First-principles data

When HfMoP [P-62m] is calculated with PET-MAD-S 1.6 (machine-learned potential), the volume is 15.7 Å³ per atom.

When Bi₂Pt₂ScY [P-4m2] is calculated with DFT-LDA, the volume is 22.9 Å³ per atom.

When PdTeSe [P3m1] is calculated with GGA-PBEsol, the volume is 21.3 Å³ per atom.

When Ti₂Cl₃Br₃ [R3] is calculated with PBE+D3(BJ), the volume is 24.7 Å³ per atom.

We ran PET-OMat-S (machine-learned potential) on PbSi5 [C2/m] and found that its volume is 23.3 Å³ per atom.

We ran revPBE on Re₄Y₂SiGeC₂ [Amm2] and found that its volume is 16.2 Å³ per atom.

We ran GGA-PBEsol on SnCdNa₂Se₄ [C2/m] and found that its volume is 23.8 Å³ per atom.

We ran GGA-PBE on CdCs₂Cl₃F [I4mm] and found that its volume is 33.1 Å³ per atom.

We ran GGA-PBEsol on Ti₂Zr [P6/mmm] and found that its volume is 18.6 Å³ per atom.

We ran GGA-PBE on rutile-type WO₂ and found that its volume is 11.3 Å³ per atom. In experiments on WO2 (P21/c), the volume is 11.09 Å³/atom (diffraction).

When LaLi₄Rb [P6/mmm] is calculated with PET-OMat-S (machine-learned potential), the volume is 35.9 Å³ per atom.

We ran PET-OMAD-S (machine-learned potential) on Ir2P [Fm-3m] and found that its volume is 14.1 Å³ per atom. Experiment gives it a volume of 14.19 Å³/atom (diffraction).